Computed values

Q: What does GGA-PBE give for AlB2-type hafnium diboride (under uniaxial strain of +1.5% in the [0001] direction)?
A: The average volume per atom is 10 A^3/atom.
Measurements on unstrained HfB2 (P6/mmm) find a volume of 9.90 Å³/atom (diffraction).

Task: estimate the LDA result for MoSTe (R3m, no. 160).
Answer: average volume per atom 20 A^3/atom

Task: estimate the LDA result for Zn2SSe (P-4m2).
Answer: average volume per atom 20 A^3/atom

Q: What does r²SCAN give for RbAu (rubidium auride) (Pm$\bar{3}$m, no. 221) (biaxial ε$_{∥}$ = -4.5%, (001) plane)?
A: The average volume per atom is 33 A^3/atom.
Experiment gives unstrained RbAu (Pm-3m) a volume of 34.41 Å³/atom (293 K, diffraction).

Q: What does LDA give for MgHfO3 (I4/mcm)?
A: The average volume per atom is 12 A^3/atom.

Q: What does GGA-PBE give for vanadium niobium oxide (VNbO$_{4}$) (Cmmm, no. 65) (biaxial ε$_{∥}$ = -0.5%, (100) plane)?
A: The average volume per atom is 11 A^3/atom.

Q: What does SevenNet-0 (machine-learned potential) give for copper bismuth oxide (CuBiO$_{3}$) (R$\bar{3}$c, no. 167)?
A: The average volume per atom is 14 A^3/atom.

Task: estimate the PET-OMat-S (machine-learned potential) result for CoPd$_{2}$Ni intermetallic (P3m1, no. 156).
Answer: average volume per atom 13 A^3/atom

Task: estimate the PET-MAD-S 1.6 (machine-learned potential) result for SiO$_{2}$ (silica) (P6$_{5}$22, no. 179).
Answer: average volume per atom 18 A^3/atom
When SiO2 (P3221) is measured, the volume is 12.55 Å³/atom (diffraction).

Task: estimate the PET-OMat-S (machine-learned potential) result for zirconium tantalum molybdenum carbide (Zr$_{2}$TaMoC$_{4}$) (C2/m, no. 12).
Answer: average volume per atom 12 A^3/atom

Q: What does GGA-PBEsol give for β-TaRu?
A: The average volume per atom is 15 A^3/atom.
Measurements on it find a volume of 16.19 Å³/atom (diffraction).

Q: What does rigid-ion Morse (force field) give for TiSi2O6 (C2)?
A: The average volume per atom is 14 A^3/atom.

Q: What does r²SCAN give for InZr$_{2}$C MAX phase (under uniaxial strain of -3% in the [0001] direction)?
A: The average volume per atom is 18 A^3/atom.

Task: estimate the r2SCAN+rVV10 result for copper tin oxide (CuSnO$_{2}$) (P4mm, no. 99) (pressurized to 2 GPa).
Answer: average volume per atom 15 A^3/atom

Task: estimate the PET-MAD-S 1.6 (machine-learned potential) result for SnTaSi$_{8}$C$_{10}$ (R3m, no. 160).
Answer: average volume per atom 11 A^3/atom

Q: What does r²SCAN give for SiC (silicon carbide) (P$\bar{6}$m2, no. 187)?
A: The average volume per atom is 11 A^3/atom.
As measured, SiC (24-layer polytype, R3m) has a volume of 10.37 Å³/atom (diffraction).

Q: What does GGA-PBE give for tungsten rhenium oxide (W$_{2}$ReO$_{9}$) (Cmmm, no. 65) (under uniaxial strain of +0.75% in the [100] direction)?
A: The average volume per atom is 14 A^3/atom.

Q: What does SevenNet-0 (machine-learned potential) give for tungsten platinum silicide (W$_{3}$PtSi$_{5}$) (Imm2, no. 44)?
A: The average volume per atom is 14 A^3/atom.

Task: estimate the LDA result for aluminum indium oxide (AlInO$_{3}$) (R3c, no. 161) (under uniaxial strain of -3% in the [11$\bar{2}$0] direction).
Answer: average volume per atom 10 A^3/atom

Task: estimate the LDA result for wurtzite cadmium selenide.
Answer: average volume per atom 27 A^3/atom
In the lab, CdSe (P63mc) shows a volume of 28.05 Å³/atom (diffraction).

Q: What does PET-OMat-S (machine-learned potential) give for BaGe (barium monogermanide) (Cmcm, no. 63)?
A: The average volume per atom is 34 A^3/atom.
In the lab, it shows a volume of 32.45 Å³/atom (diffraction).

Task: estimate the PBE+D3(BJ) result for copper zinc chloride (CuZnCl$_{4}$) (P$\bar{4}$m2, no. 115) (biaxial ε$_{∥}$ = -1.5%, (001) plane).
Answer: average volume per atom 23 A^3/atom

Task: estimate the AM05 result for Mg3CdO4 (Pm-3m).
Answer: average volume per atom 11 A^3/atom

Q: What does SevenNet-0 (machine-learned potential) give for calcium nickel arsenide (CaNi$_{2}$As$_{2}$) (I4/mmm, no. 139)?
A: The average volume per atom is 17 A^3/atom.